First-principles data

## orthorhombic In6AlGaAs8 (space group No. 38)
WC results
remark: doubtful: it includes the strain energy of another functional's geometry
formation energy: -0.25 eV per atom

## rhombohedral ordered GaAs0.5Sb0.5 (space group No. 160), +2% (10-10) biaxial strain, out-of-plane dimension fixed
DFT (PBEsol) results
mean distance to the nearest neighbour: 2.544 Å
shortest distance from Ga to its first shell of neighbours: 2.484 Å
longest distance from Ga to its first shell of neighbours: 2.698 Å

## monoclinic Pb2ZnSn3S6 (space group No. 12)
PET-MAD-S 1.6 (machine-learned potential) results
bulk modulus: 36 GPa

## tetragonal KGaPbS4 (space group No. 82), at the lattice parameters of KGaSnS4
SevenNet-l3i5 (machine-learned potential) results
bulk modulus: 20 GPa

## triclinic TeSe3O (space group No. 1), +4.5% [010] uniaxial strain
DFT (PBEsol) results
remark: doubtful
mean electron effective mass: 0.61 electron masses

## monoclinic Pb7SnS6Se2 (space group No. 12), -1.5% (100) biaxial strain, out-of-plane dimension fixed
HSE06 hybrid DFT results
mean distance to the nearest neighbour: 2.940 Å
shortest distance from Se to its first shell of neighbours: 3.013 Å
longest distance from Se to its first shell of neighbours: 3.038 Å

## orthorhombic Ta5Fe (space group No. 65), collinear AFM, moments changing sign from one (001) plane to the next
r2SCAN meta-GGA results
density of states within about 0.4 eV of the Fermi level: 1.014 states/eV per atom
largest spin moment on one atom: 1.445 μB
energy relative to the ferromagnetic start: 80.75 meV per Fe atom

## trigonal Al2SSe2 (space group No. 164)
r2SCAN+rVV10 results
volume: 20.7 Å³ per atom

## tetragonal CuAlSe2 (space group No. 84)
HSE06 hybrid DFT results
formation energy: -0.73 eV per atom

## triclinic C36H30N4 (space group No. 2), pressurized to 2 GPa
DFT-LDA results
volume: 8.0 Å³ per atom
experiment: C36H30N4 (P-1) at ambient pressure: volume = 10.29 Å³/atom (296 K, diffraction)

## rhombohedral MgGeN2 (space group No. 166)
SevenNet-0 (machine-learned potential) results
elastic constant C44: 75.55 GPa
Poisson's ratio (Hill average): 0.285
longitudinal speed of sound in a polycrystal: 7.711 km/s
transverse speed of sound in a polycrystal: 4.231 km/s
elastic Debye temperature: 654.7 K

## tetragonal Co3Pt (space group No. 139), -1.5% [001] uniaxial strain
MACE-MPA-0 (machine-learned potential) results
energy relative to the unstrained cell: 2.019 meV/atom
uniaxial stress, positive in tension: -3.510 GPa

## tetragonal MgCu2GeSe4 (space group No. 121)
N12 results
mean electron effective mass: 0.07 electron masses

## tetragonal RuCu4Au4 (space group No. 139)
r2SCAN+rVV10 results
density of states within about 0.2 eV of the Fermi level: 0.570 states/eV per atom
spin polarisation near the Fermi level: -46.76 %
largest spin moment on one atom: 1.335 μB

## trigonal ordered WSe1.2Te0.8 (space group No. 164)
rev-vdW-DF2 results
density of states within about 0.4 eV of the Fermi level: 0.423 states/eV per atom

## Ta6PdPt (space group Pm-3)
HSE06 hybrid DFT results
formation energy: -0.36 eV per atom